Computed values

- SrTi$_3$O$_7$ (P2$_1$/m, No. 11), uniaxial strain ∥ [100]: -2%: MACE-MPA-0 (machine-learned potential) V/N 13 Å3/atom
- Pb$_2$HgS$_2$Cl$_2$ (C2/m, No. 12), under biaxial strain of +1% in the (001) plane: DFT (PBEsol) (remark: doubtful: it relaxed to a cell whose proportions differ from the given one's by over 8%) V/N 29 Å3/atom
- Cu$_2$MnZrS$_4$ (Fmm2, No. 42): SevenNet-0+D3(BJ) (machine-learned potential) V/N 19 Å3/atom
- UCo$_5$Si$_3$ (P4/mmm, No. 123), under biaxial strain of +0.75% in the (001) plane: DFT (PBEsol) V/N 12 Å3/atom
- LaAuZn (Pnma, No. 62): HSE06 hybrid DFT V/N 23 Å3/atom
- LaFeO$_3$ (Imma, No. 74), under biaxial strain of -1.6% in the (001) plane: HSE06 hybrid DFT V/N 12 Å3/atom; vs measured: unstrained LaFeO3 (Pnma): volume = 12.11 Å³/atom (diffraction)
- HgCd$_6$Te$_7$ (I-4m2, No. 119): DFT (PBEsol) V/N 34 Å3/atom
- MgGa2Te4 (Fmm2): revTPSS V/N 32 Å3/atom